DFT results

Crystal  Symmetry  Case  Method  Remark  Result  measured
rhombohedral Bi$_{2}$Te$_{3}$  R$\bar{3}$m  2D sheet, 1 ML  PBE+D3(BJ)  -  E$_{vac}$ − E$_{CBM}$ 4.29 eV  Bi2Te3 (R-3m): electron affinity 5.2 eV
orthorhombic AuGe$_{4}$K$_{3}$(100) surface  Pmmn  d$_{slab}$ = 6.6 Å  r2SCAN  doubtful: it includes the strain energy of another functional's geometry  surface formation energy 0.31 J/m2  -
lacunar spinel GaNb$_{4}$Se$_{8}$  -  -  PBEsol  doubtful  electronic density of states near the Fermi level (within about 0.4 eV) 0.468 states/eV per atom  -
rhombohedral LiNbS$_{3}$  R3c  -  HSE06@PBE  -  theoretical E$_{gap}$ 1.76 eV  -
trigonal Ca$_{2}$HN(10$\bar{1}$0) surface  P$\bar{3}$m1  d$_{slab}$ = 9.0 Å  PBEsol  -  surface formation energy 0.84 J/m2  -
monoclinic NbO$_{4}$V  P2$_{1}$/c  -  PBE  -  electronic density of states near the Fermi level (within about 0.4 eV) 0.411 states/eV per atom; spin polarization near E$_{F}$ 77.20 %; largest atomic spin magnetic moment 1.607 μB  -
orthorhombic HfO$_{4}$Si(010) surface  Cmmm  d$_{slab}$ = 13.0 Å  PBEsol  -  VBM depth below vacuum 7.25 eV  -
orthorhombic AsNb$_{3}$P$_{2}$(010) surface  Imm2  d$_{slab}$ = 15.2 Å  PBE  -  average distance from each atom to its closest neighbor 2.516 angstrom; distance between the top and bottom atomic planes of the slab 13.87 angstrom; closest atom–atom distance 2.399 angstrom  -
HfPtSSeTe$_{2}$  -  2D sheet  PBE  doubtful  E$_{vac}$ − E$_{F}$ 4.35 eV  -
rhombohedral AsP  R3m  -  PBEsol  -  average volume per atom 18.4 Å³ per atom  -
monoclinic FO$_{2}$RbS(001) surface  P2$_{1}$/m  d$_{slab}$ = 6.8 Å  PBE0@PBE  -  E$_{vac}$ − E$_{CBM}$ 0.91 eV  -
orthorhombic NTiZr(100) surface  Pmn2$_{1}$  d$_{slab}$ = 7.8 Å  LDA  -  electronic density of states near the Fermi level (within about 0.2 eV) 0.836 states/eV per atom  -
monoclinic ordered AlP$_{0.5}$As$_{0.5}$  Cm  neutral P antisite on the As site, in-plane biaxial strain of -3.6%, (11$\bar{2}$0) orientation (pseudocubic {110}), 36-atom simulation cell  PBEsol  -  average outward breathing displacement of the defect's nearest neighbours -0.062 angstrom; largest displacement of a host atom 0.064 angstrom  -
tetragonal Ga$_{2}$LiNaS$_{4}$  I$\bar{4}$  -  r²SCAN+D3(BJ)  -  theoretical E$_{gap}$ 3.38 eV  -
tetragonal BaO$_{6}$SrTi$_{2}$  P4mm  neutral vacant O site (site 3 of 4), 30-atom cell, μ$_{i}$ = μ$_{i}$(pure element)  PBEsol  -  ΔE$_{f}$ 5.34 eV  -
high-temperature BaGeO$_{3}$(001) surface  -  d$_{slab}$ = 6.4 Å  PBE0@PBE  -  VBM depth below vacuum 6.87 eV  -
Na4AgCl3Br2  Immm  -  PBEsol  -  ε$_{s}$ 8.8  -
trigonal Hf$_{3}$S$_{8}$Sn  P$\bar{3}$m1  -  r²SCAN+D3(BJ)  doubtful: the gap is so narrow that the bands may be crossed or inverted  theoretical E$_{gap}$ 0.13 eV  -
monoclinic ordered TiSi$_{0.75}$Ge$_{0.25}$  P2/m  biaxially strained by -1% in the ordered crystal's own (001) plane  PBE  -  electronic density of states near the Fermi level (within about 0.4 eV) 0.592 states/eV per atom  -
NaBaP  P-62m  -  SevenNet-l3i5 (machine-learned potential)  -  average volume per atom 29.1 Å³ per atom  volume 28.37 Å³/atom (diffraction)
tetragonal Nb$_{2}$O$_{8}$TiZr  I4/mmm  -  PBE  doubtful: it includes the strain energy of another functional's geometry  energy of mixing ΔE$_{mix}$ (reference states: NbZrO$_{4}$ and NbTiO$_{4}$, both in space group P4/mmm) -1.958 meV/atom  -
trigonal ordered AlSe$_{0.5}$S$_{0.5}$  P3m1  As-for-S substitution (site 2 of 4), 1 out of 12  r²SCAN+D3(BJ)  -  theoretical largest energy gap near the Fermi level 0.821 eV; theoretical highest occupied to lowest unoccupied eigenvalue gap 0.452 eV  -
Cd3ZnS2Se2  P1  neutral Zn vacancy, 32-atom cell, from the pure elements  PBE  -  ΔE$_{f}$ 3.51 eV  -
trigonal MoS$_{2}$Se$_{2}$Ti  P3m1  As-for-Se substitution (next to 3 Ti), 1 out of 8  rev-vdW-DF2  -  electronic density of states near the Fermi level (within about 0.4 eV) 0.372 states/eV per atom  -
S$_{4}$Se$_{3}$Sn$_{2}$TeZr$_{2}$  -  2D sheet  PBEsol  -  E$_{f}$ -0.81 eV/atom  -
orthorhombic IrO$_{4}$Ru(010) surface  Cmmm  d$_{slab}$ = 12.6 Å  r2SCAN  -  surface formation energy 1.57 J/m2  -
6H-SiC  P63mc  Al substituting for Si (site 3 of 3), 1 in 24  LDA  doubtful: it includes the strain energy of another functional's geometry  substitution energy 1.77 eV  -
ClY  -  S-for-Cl substitution in a sheet, 25% S-doped  LDA  -  electronic density of states near the Fermi level (within about 0.4 eV) 0.925 states/eV per atom  -
rhombohedral BaNb$_{3}$O$_{6}$  R3m  -  r2SCAN  -  electronic density of states near the Fermi level (within about 0.4 eV) 0.368 states/eV per atom  -
trigonal AgBr$_{2}$K(10$\bar{1}$0) surface  P$\bar{3}$m1  d$_{slab}$ = 7.3 Å  PW91  -  surface formation energy 0.13 J/m2  -
monoclinic GeO$_{8}$Si$_{2}$Sn  Pm  -  SevenNet-0 (machine-learned potential)  -  VRH shear modulus G 131.8 GPa; Young's modulus (Voigt–Reuss–Hill average) 335.2 GPa; highest Gamma-point phonon wavenumber of the calculated cell 861.0 cm⁻¹; energy of mixing ΔE$_{mix}$ (reference states: SnSi$_{3}$O$_{8}$ and SnGe$_{3}$O$_{8}$, both in space group P2/m) 14.47 meV/atom  -
C11b Si$_{2}$W  -  -  rSCAN  -  electronic density of states near the Fermi level (within about 0.4 eV) 0.103 states/eV per atom  -